formula	symmetry	system	measured	theory	remark	result
KLa$_2$NbO$_6$ (potassium lanthanum niobium oxide)	C2/m	-	-	MS-PBEl	-	theoretical E$_g$ (direct) 4.208 eV
Ca$_3$Ti$_2$O$_7$ (calcium titanium oxide)	Cmc2$_1$	+1.5% (001) biaxial strain, out-of-plane dimension fixed	unstrained Ca3Ti2O7 (Cmc21): band gap = 3.94 eV (single crystal, 300 K, optical absorption)	DFT-r2SCAN	-	theoretical E$_g$ (direct) 2.872 eV
spinel CdIn$_2$O$_4$	-	-	-	DD-r2SCANH	-	theoretical E$_g$ (direct) 3.215 eV
CdZrN$_2$ (cadmium zirconium nitride)	I4$_1$/amd	-	-	DFT-r2SCAN	-	theoretical E$_g$ (direct) 2.009 eV
C$_2$H$_6$Cl$_5$SeTa	Cmc2$_1$	pressure: 0.5 GPa	-	rVV10	-	theoretical E$_g$ (direct) 2.058 eV
palmierite-type Ba3Nb2O8	R-3m	-	-	DFT-HSE06	-	theoretical E$_g$ (direct) 6.242 eV
Mg3Hg5S8	R3m	at 3 GPa	-	DFT-HSE06	-	theoretical E$_g$ (direct) 1.384 eV
zinc-blende CdSe	-	(110)-plane biaxial strain: +0.8%	unstrained CdSe (sphalerite, F-43m): band gap = 1.7 eV (300 K, direct)	evGW0@r2SCAN	-	theoretical E$_g$ (direct) 1.575 eV
Sn$_3$Zn$_2$CdSe$_3$Te$_3$	P31m	-	-	DFT-r2SCAN	-	theoretical E$_g$ (direct) 1.436 eV
GaVO$_4$ (gallium vanadium oxide)	Cmcm	uniaxial strain ε = +1.5% along [100]	-	DFT-PBEsol	-	theoretical E$_g$ (direct) 3.151 eV
C$_6$H$_6$Se$_4$	P2$_1$	pressure: 0.5 GPa	-	r2SCAN+D3(BJ)	-	theoretical E$_g$ (direct) 0.915 eV
Bi2S3	P21/m	-	Bi2S3 (Pnma): smallest direct gap = 1.7 eV (electrodeposited film)	DFT-HSE06	-	theoretical E$_g$ (direct) 1.838 eV; median ħω of optical transitions 4.020 eV
open-framework Si (Si24)	Cmcm	+2.25% shear strain between [010] and [100]	unstrained Si (Cmcm): smallest direct gap = 1.51 eV (single crystal, optical absorption)	B3PW91	-	theoretical E$_g$ (direct) 1.583 eV
LiC$_2$S$_2$	C2/m	-	-	evGW0@r2SCAN	-	theoretical E$_g$ (direct) 2.804 eV
CuGa2PSe2	I-4m2	on the lattice of CuGa2AsSe2	-	DFT-HSE06	-	theoretical E$_g$ (direct) 1.125 eV; median ħω of optical transitions 5.261 eV
C$_{20}$H$_{20}$S$_2$	P$\bar{1}$	-	-	r2SCAN+D3(BJ)	-	theoretical E$_g$ (direct) 2.846 eV
hexagonal GeSb$_4$Te$_7$	P$\bar{3}$m1	shear strain of +4.5% between the [11$\bar{2}$0] and [1$\bar{1}$00] directions	-	optB88-vdW	doubtful: the gap is so narrow that the bands may be crossed or inverted	theoretical E$_g$ (direct) 0.117 eV
Ga$_2$AlN$_3$ (gallium aluminum nitride)	P3m1	(0001)-plane biaxial strain: +2%	Ga2AlN3 (alloy, P63mc): band gap = 4.09 eV (film, photoluminescence peak)	PBE0	-	theoretical E$_g$ (direct) 4.322 eV
K$_2$TlPO$_4$	Imm2	-	-	SCAN	-	theoretical E$_g$ (direct) 4.090 eV
C4H6AuF6N2P	Pa-3	+2% uniaxial strain along [110], other dimensions held	-	r2SCAN+D3(BJ)	doubtful: the cells may differ in a second way, such as a distortion that only some of them made, so their differences needn't come from the stated change	theoretical E$_g$ (direct) 5.015 eV
C$_4$H$_{12}$F$_4$O$_2$S$_2$Sn$_2$	P$\bar{1}$	-	-	HSE06+D3(BJ)	-	theoretical E$_g$ (direct) 5.487 eV
C$_3$H$_6$CrN$_2$O$_6$	P2$_1$/m	-	-	r2SCAN+rVV10	-	theoretical E$_g$ (direct) 1.578 eV
4H-SnS$_2$	P6$_3$mc	uniaxial strain ε = +2% along [11$\bar{2}$0]	unstrained SnS2 (CdI2 type (C6), P-3m1): smallest direct gap = 2.88 eV (direct transition, optical absorption)	mTASK	-	theoretical E$_g$ (direct) 2.642 eV
Y$_3$InAlN$_5$ (yttrium indium aluminum nitride)	R3m	-	-	DFT (LDA)	-	theoretical E$_g$ (direct) 1.347 eV